thomsenolite (NaCaAlF6·H2O): calculated and measured properties

Volume: calculated: DFT (r2SCAN) 10.18 Å³/atom | experiment: 10.29 Å³/atom (diffraction)
Density: calculated: DFT (r2SCAN) 3.02 g/cm³ | experiment: 2.98 g/cm³ (thomsenolite); 2.981 g/cm³ (thomsenolite); 2.974 g/cm³ (thomsenolite, calculated from unit cell, X-ray); 2.99 g/cm³ (thomsenolite, single crystal, X-ray density from measured cell, X-ray cell)